Task: estimate the HSE result for Fe3GaCd2 (P4/mmm).
Answer: density of states N(E) averaged over approximately EF ± 0.2 eV 0.338 states/eV per atom, spin polarization P close to the Fermi level -44.07 % and largest on-site spin moment 3.165 μ_B

Q: What does optPBE-vdW give for SrMnIrAs2 (F222) (+0.8% uniaxial strain along [001])?
A: The V/N is 20.4 Å³ per atom.

Q: What does PET-MAD-S 1.6+D3(BJ) (machine-learned potential) give for trigonal Sc2H2FBr3 (P3m1)?
A: The V/N is 16.7 Å³ per atom.

Task: estimate the DFT-LDA result for trigonal Re4S5Se2Te (P3m1).
Answer: density of states N(E) averaged over approximately EF ± 0.4 eV 0.813 states/eV per atom

Q: What does GW (G0W0 from r2SCAN) give for monoclinic cyanobenzene (Pc)?
A: The theoretical energy band gap is 6.18 eV.

Q: What does GGA-PBEsol give for tetragonal Nb-Ti compound Nb7Ti (I4/mmm)?
A: The theoretical density is 8.343 g/cm³, the nearest-neighbor distance averaged over all atoms is 2.809 Å, the length of lattice vector a is 4.615 Å, the lattice parameter c is 13.05 Å and the average of the 8 shortest interatomic distances from the Ti site is 2.831 Å.

Q: What does r2SCAN+D3(BJ) give for monoclinic SnTeS4 (P2/m)?
A: The V/N is 23.8 Å³ per atom.

Task: estimate the HSE06+D3(BJ) result for Sb2SSe2 (C2/m) (at 0.5 GPa).
Answer: theoretical lowest direct bandgap 1.191 eV
In the lab, Sb2SSe2 (alloy, Pnma) shows a band gap of 1.25 eV (nanostructure, optical absorption).

Q: What does r2SCAN+D3(BJ) give for cubic Mg3Cu3P4 (magnesium copper phosphide) (P-43m) (lattice parameters set to Mg3Cu3As4 values)?
A: The density of states N(E) averaged over approximately EF ± 0.2 eV is 0.565 states/eV per atom.

Q: What does GGA-PBEsol give for orthorhombic Mn-Pt-Co compound Mn5PtCo6 (Cmmm)?
A: The formation energy is 0.03 eV atom⁻¹.

Q: What does MACE-MPA-0 (machine-learned potential) give for Ni5CuSi4 (P4/mmm)?
A: The modulus of rigidity (Hill average) is 39.16 GPa, the modulus of elasticity (Hill average) is 109.1 GPa, the second-order elastic constant C11 is 181.6 GPa, the second-order elastic constant C12 is 157.5 GPa, the second-order elastic constant C13 is 158.0 GPa and the second-order elastic constant C33 is 222.8 GPa.

Q: What does GGA-PBEsol give for monoclinic Ba2Zn4Si3GeO14 (Pm)?
A: The formation energy is -2.37 eV atom⁻¹.

Q: What does r2SCAN+rVV10 give for trigonal NbTi2SnS8 (niobium titanium tin sulfide) (P3m1)?
A: The theoretical energy band gap is 0.00 eV.

Q: What does rev-vdW-DF2 give for Au7Ag2In2 (C2/m)?
A: The density of states N(E) averaged over approximately EF ± 0.4 eV is 0.298 states/eV per atom.

Task: estimate the GGA-PBEsol result for tetragonal Co-Ni-In compound CoNi5In2 (I4/mmm).
Answer: second-order elastic constant C13 152.3 GPa, second-order elastic constant C33 239.3 GPa, second-order elastic constant C44 107.8 GPa, largest on-site spin moment 1.394 μ_B, Poisson's ratio (Hill) 0.322 and aggregate compressional wave velocity VP 5.332 km s⁻¹

Q: What does GGA-PBEsol give for tetragonal Rb2SeCl4Br2 (I4/mmm) (lattice parameters set to Rb2SCl4Br2 values)?
A: The hole effective mass (harmonic mean over directions) is 1.348 m_0.

Q: What does MACE-MPA-0 (machine-learned potential) give for Mg4Ta2O9 (P-3c1) (P-3c1 order with 17% unlike pairs)?
A: The formation energy is -2.81 eV atom⁻¹.

Q: What does GGA-PBEsol give for rhombohedral Sr2LaTaO6 (strontium lanthanum tantalum oxide) (R-3)?
A: The V/N is 15.0 Å³ per atom.

Q: What does DFT-LDA give for rhombohedral Ta-Nb-Mo-Al compound TaNb3Mo3Al (R3) (remark: doubtful: it includes the strain energy of another functional's geometry)?
A: The formation energy is -0.11 eV atom⁻¹.

Q: What does PBEsol+SOC give for tetragonal ZrRu2N (zirconium ruthenium nitride) (P4/nmm)?
A: The magnetic moment is 0.08 μB per atom.

Q: What does PET-OMat-S (machine-learned potential) give for tetragonal MgTl2Se4 (magnesium thallium selenide) (P-42m)?
A: The V/N is 30.8 Å³ per atom.

Q: What does SG4 give for trigonal Mg3Nb6O11 (magnesium niobium oxide) (P-3m1)?
A: The theoretical energy band gap is 0.17 eV.

Q: What does r²SCAN give for orthorhombic Zn3STe2 (C222)?
A: The hole effective mass (harmonic mean over directions) is 0.348 m_0.

Task: estimate the r²SCAN result for Nb7Ni6 mu phase (ε_[1-100] = +1%, uniaxial).
Answer: lattice parameter c 26.72 Å, theoretical density 8.922 g/cm³, nearest-neighbor distance averaged over all atoms 2.551 Å, min. Nb–1NN distance 2.542 Å, longest Nb–neighbour distance in the first coordination sphere 3.168 Å and average transverse strain -0.287 %